Simulation summary

compound & symmetry & system & method & remark & result & observed \\
\hline
SiGe₅N₈ & Cc & (001)-plane biaxial strain: -1.6% & PBEsol & - & cell parameter a 8.032 Å; unit-cell edge length b 13.84 Å; c 5.962 Å; density 5.044 g/cm3; nearest-neighbor distance averaged over all atoms 1.789 Å; shortest Si–neighbor distance in the first coordination shell 1.720 Å & - \\
LiV₂O₄ & P2₁/m & - & PBE & - & cell parameter a 5.043 Å; unit-cell edge length b 5.800 Å; c 5.298 Å; density 3.704 g/cm3; nearest-neighbor distance averaged over all atoms 1.935 Å; angle β between the conventional lattice vectors a and c 91.23 degrees & - \\
RuIn₃ & P4₂/mnm & - & PBE & - & cell parameter a 7.089 Å; c 7.366 Å; density 7.994 g/cm3; nearest-neighbor distance averaged over all atoms 2.696 Å; shortest Ru–neighbor distance in the first coordination shell 2.681 Å; longest Ru–neighbour distance in the first coordination sphere 3.107 Å & a = 6.995, c = 7.236 Å (powder X-ray diffraction) \\
SrMnCoAs₂ & I-4m2 & (001)-plane biaxial strain: -0.8% & PBEsol & doubtful & cell parameter a 3.862 Å; c 12.01 Å; density 6.511 g/cm3; nearest-neighbor distance averaged over all atoms 2.507 Å; shortest As–neighbor distance in the first coordination shell 2.329 Å; longest As–neighbour distance in the first coordination sphere 2.329 Å & - \\